DFT results

B2 AlRu(110) surface in Pm$\bar{3}$m (film thickness 6.3 Å) was studied in BLYP, where its computed energy band gap equals 0.00 eV. Experiment gives bulk AlRu (Pm-3m) a band gap of 0 eV (metallic, no gap).
Within DFT (PBE), the (11-20) surface of delafossite PdCoO2 in R-3m (4.3 Å film) is found to have a computed energy band gap of 0.00 eV. Experiment gives bulk PdCoO2 (delafossite, R-3m) a band gap of 0 eV (metallic, no gap).